Simulation summary

Formula; System; lab value; Theory; Cell volume per atom [A^3/atom]
anatase TiO2; uniaxial strain ∥ [100]: -1%; unstrained TiO2 (I41/amd): volume = 11.37 Å³/atom (298 K, diffraction); DFT-PBEsol; 11